Q: What does MS1 give for Hf$_{2}$Ge$_{2}$TiO$_{10}$ in R3m (remark: doubtful: it includes the strain energy of another functional's geometry)?
A: The formation energy is -2.41 eV per atom.

Q: What does r2SCAN-L give for IrCoSi in P4/nmm?
A: The volume is 12.4 Å³ per atom.

Task: estimate the AM05 result for FeRu$_{5}$Sn$_{6}$ in C2/m.
Answer: density of states within about 0.4 eV of the Fermi level 0.904 states/eV per atom, spin polarisation near the Fermi level -18.27 % and largest spin moment on one atom 2.620 μB

Task: estimate the PBEsol+DMFT result for FeCo4Pd in P6/mmm.
Answer: calculated band gap 0.00 eV

Task: estimate the r²SCAN result for FeCoGa in I4mm (remark: doubtful).
Answer: volume 12.2 Å³ per atom

Task: estimate the PBEsol result for ScHfCoZn in P4mm (antiferromagnetic order between adjacent (001) planes).
Answer: volume 16.3 Å³ per atom

Task: estimate the HSE06+D3(BJ) result for SnSeS in P$\bar{3}$m1.
Answer: calculated band gap 1.38 eV
Experiment gives SnSeS (alloy, P-3m1) a band gap of 1.59 eV (nanostructure, diffuse reflectance).

Q: What does HSE06@PBE give for an isolated sheet of Hf$_{3}$S$_{4}$Se$_{2}$?
A: The calculated band gap is 1.57 eV.

Q: What does r2SCAN+D3(BJ) give for C$_{14}$H$_{10}$In$_{2}$Cl$_{4}$O$_{4}$ in P$\bar{1}$ (cell parameters taken from C$_{14}$H$_{10}$Al$_{2}$Cl$_{4}$O$_{4}$)?
A: The mean distance to the nearest neighbour is 1.346 Å and the mean distance from the In site to its 2 nearest neighbours is 2.230 Å.

Q: What does MACE-MPA-0 (machine-learned potential) give for Ba$_{2}$Pb$_{2}$As$_{2}$O in I4/mmm?
A: The elastic constant C44 is 17.07 GPa, the Poisson's ratio (Hill average) is 0.275, the longitudinal speed of sound in a polycrystal is 3.142 km/s, the transverse speed of sound in a polycrystal is 1.750 km/s and the elastic Debye temperature is 187.2 K.

Task: estimate the OFR2 result for YSc$_{2}$Sn$_{4}$ in Immm.
Answer: density of states within about 0.2 eV of the Fermi level 0.495 states/eV per atom

Task: estimate the PET-OMAD-S (machine-learned potential) result for TiRh$_{4}$Al$_{5}$ in P4/mmm.
Answer: bulk modulus 164 GPa